First-principles data

[r2SCAN] Mg4HgO5 (C2/m): theoretical E_g^dir = 2.526 eV
[HSE06] cesium lead bromide (CsPbBr3) (No. 167), +3% equibiaxial strain in (0001): average volume per atom = 42 A^3/atom; vs measured: unstrained CsPbBr3 (Pnma): volume 39.66 Å³/atom (293 K, diffraction)
[MN12-SX] Zn2PN3 (Cmc21): theoretical bandgap energy = 4.0 eV; vs measured: band gap 4.2 eV (powder, N K-edge X-ray emission and absorption spectroscopy)
[PBEsol] Pb3ZnSe4 (No. 121) (remark: doubtful): effective mass of electrons = 0.58 m₀
[PBEsol] SrPt2Cu3 (No. 191): formation energy = -0.3 eV per atom
[BEEF-vdW] PdIn2 (No. 225): Debye temperature from elastic wave velocities = 187.7 K
[PBEsol] antiperovskite La3InN (No. 221): formation energy = -0.9 eV per atom
[PET-OMat-S (machine-learned potential)] B4As3P (No. 215): longitudinal sound velocity v_l (polycrystalline) = 8.077 km s⁻¹, shear sound speed (polycrystalline) = 5.222 km s⁻¹, Debye temperature from elastic wave velocities = 718.2 K
[r2SCAN] SrSc2ZrO6 (No. 164): Debye temperature from elastic wave velocities = 487.8 K
[r2SCAN] Ca3VN3 (No. 63): a = 8.491 Å, unit-cell parameter b = 10.33 Å, c = 5.051 Å, theoretical density = 3.196 g/cm3, mean nearest-neighbor separation = 2.074 Å; vs measured: a = 8.536, b = 10.377, c = 5.064 Å (diffraction, on the paper's own axes)
[PET-OMAD-S (machine-learned potential)] CsSbO2 (C2/c): bulk modulus = 22 GPa
[PBEsol] gold(III) phosphate (AuPO4) (No. 15) (remark: without LO-TO splitting): maximum zone-center phonon frequency (no LO-TO splitting) = 1059 cm⁻¹
[LDA] SiP (P-3m1), -1% biaxial strain in the (0001) plane: strain energy E_s = 2.366 meV/atom, average in-plane stress (σ_xx + σ_yy)/2 (tensile > 0) = -1.945 GPa
[r2SCAN+D3(BJ)] BaBi2O4 (C2/m), +2.4% biaxial strain in the (100) plane, other dimensions held: mean nearest-neighbor separation = 2.144 Å, minimum first-shell distance around Ba = 2.660 Å, longest center-to-vertex distance in the Ba coordination polyhedron = 3.002 Å
[MACE-MPA-0 (machine-learned potential)] Sr2AlNbO6 (Fm-3m), -1% biaxial strain in the (110) plane: strain energy E_s = 2.625 meV/atom, average in-plane stress (σ_xx + σ_yy)/2 (tensile > 0) = -3.504 GPa
[r2SCAN] Pb3SSe2 (C2/c) (remark: doubtful): effective mass of electrons = 0.16 m₀
[PBEsol] gallium oxide (Ga2O3) (No. 160): theoretical bandgap energy = 2.0 eV; vs measured: Ga2O3 (monoclinic, C2/m): band gap 4.9 eV
[PBEsol] YAuAgAl (No. 216), lattice fixed to that of YAuAgIn: density of electronic states g(E) within roughly 0.2 eV on either side of the Fermi level = 0.412 states/eV per atom, mean magnitude of the group velocity on the Fermi surface = 6.819 10⁵ m/s, Drude ħω_p (rms average over x, y and z) = 5.092 eV, direction-averaged ρλ = 14.14 10⁻¹⁶ Ω m²
[r2SCAN+rVV10] Mg2Sc2Cu (No. 139), uniaxially strained by -1.5% along [100], zero transverse strain: density of electronic states g(E) within roughly 0.2 eV on either side of the Fermi level = 0.650 states/eV per atom
[HSE06] SrCaAuSb (F-43m), on the lattice of SrCaAuBi: mean nearest-neighbor separation = 3.380 Å, average nearest-neighbor distance at the 8-coordinate Sb site = 3.380 Å
[r2SCAN] RbF2 (No. 139): theoretical density = 3.655 g/cm3, mean nearest-neighbor separation = 2.218 Å, a = 3.893 Å, c = 7.401 Å
[evGW0@PBEsol] NaIn2GaBr4 (No. 10), lattice fixed to that of NaIn2GaI4: theoretical E_g^dir = 3.289 eV
[PBEsol] NiTeSe (No. 31), lattice fixed to that of PdTeSe: density of electronic states g(E) within roughly 0.2 eV on either side of the Fermi level = 0.601 states/eV per atom, Drude ħω_p (rms average over x, y and z) = 3.503 eV, direction-averaged ρλ = 18.46 10⁻¹⁶ Ω m²
[r2SCAN] Ti3MoN2 (No. 74), lattice fixed to that of HfTi3N2 (remark: without LO-TO splitting): maximum zone-center phonon frequency (no LO-TO splitting) = 556 cm⁻¹